Computed values

ordered AlAs₀.₈Sb₀.₂ (space group Imm2, #44), (001) in-plane biaxial strain of +3.6% by PET-MAD-S 1.6 (machine-learned potential) → volume 25.0 Å3/atom
ordered Hf₀.₅Ti₀.₅CoGe₂ (space group P4mm, #99) by MACE-MPA-0 (machine-learned potential) → volume 15.3 Å3/atom
TaW4Cr4 (space group I4/mmm), +2% biaxial strain in the (001) plane by MACE-MPA-0 (machine-learned potential) → volume 14.7 Å3/atom
Pb₄SnS₂Se₃ (space group R-3m, #166), (0001) in-plane biaxial strain of -1% by CHGNet 0.3.0 (machine-learned potential) → volume 28.3 Å3/atom
ordered W₀.₅Mo₀.₅O₂ (space group Amm2, #38) by rev-vdW-DF2 → volume 11.6 Å3/atom
VSn₂Pt₂Se₁₀ (space group P-3m1, #164) by rev-vdW-DF2 → volume 22.8 Å3/atom
VNi₂Si (space group P2₁/m, #11), at 15 gigapascals by PET-OMAD-S (machine-learned potential) → volume 10.6 Å3/atom
Zr₃Ga₄ (space group Immm, #71), (001) in-plane biaxial strain of +0.5% by MACE-MPA-0 (machine-learned potential) → volume 19.0 Å3/atom
Pb₂BiTaO₆ (space group P4/mmm, #123) by MACE-MPA-0 (machine-learned potential) → volume 15.6 Å3/atom
ordered BeSn₀.₅Ge₀.₅Bi₂ (space group I-4, #82) by r²SCAN → volume 29.5 Å3/atom
MoPd₄Ag (space group Pmmm, #47), (010) in-plane biaxial strain of +2.4% by r²SCAN → volume 15.6 Å3/atom
Ta₂NbMo₆ (space group C2/m, #12) by HSE12s → volume 16.1 Å3/atom
Mo₃Co₂NiSi₃ (space group P3m1, #156) by HISS → volume 13.7 Å3/atom
PtNi2In (space group I-4m2) by r²SCAN → volume 14.0 Å3/atom
orthorhombic BeSiN₂, (010) in-plane biaxial strain of -0.5% by HSE06 → volume 8.2 Å3/atom; vs measured: unstrained BeSiN2 (Pna21): volume 8.36 Å³/atom (diffraction)
Li2MnSiSe4 (space group I-42m), +2.25% biaxial strain in the (001) plane by r²SCAN → volume 23.5 Å3/atom
Sc3S2 (space group R-3m), -4.5% biaxial strain in the (10-10) plane by r²SCAN → volume 18.6 Å3/atom
Cs2Cd2PBi (space group P4mm) by PBEsol → volume 32.8 Å3/atom
Ca₈Co (space group Fm-3m, #225), uniaxial strain ∥ [110]: +1.5% by PBEsol → volume 36.6 Å3/atom
Cd3Hg2Se5 (space group Imm2) by PBEsol → volume 28.5 Å3/atom
Y₂Co₄Si₃P (space group P4mm, #99), uniaxial strain ∥ [110]: -1% by PBEsol → volume 13.9 Å3/atom
Li₂PbSnS₂Se₂ (space group C2, #5) by HSE06 → volume 24.2 Å3/atom
Nb₆NiBi₂ (space group P-62m, #189) by PET-OMat-S (machine-learned potential) → volume 19.7 Å3/atom
CdHfF₆ (space group P4/mmm, #123) by SevenNet-0+D3(BJ) (machine-learned potential) → volume 20.9 Å3/atom
Ru3AgCu4 (space group Cm) by PBEsol → volume 13.0 Å3/atom
Ti₃Ru (space group Fm-3m, #225), at 5 gigapascals by PBEsol → volume 14.6 Å3/atom
Ba3Zn2Sn4 (space group C2/m) by HSE06 → volume 33.0 Å3/atom
CdCuZn₂O₄ (space group P2/m, #10) by r²SCAN → volume 10.7 Å3/atom
TlOI (space group Pmmn) by r2SCAN+D3(BJ) → volume 26.0 Å3/atom
TiRh₄Zn₂Ge (space group P4/mmm, #123) by PBEsol → volume 13.4 Å3/atom
Mg5Zn (space group Amm2), +3% biaxial strain in the (100) plane by HSE06 → volume 22.2 Å3/atom
Sr₆N₂BiSb (space group Fm-3m, #225) by r²SCAN → volume 28.3 Å3/atom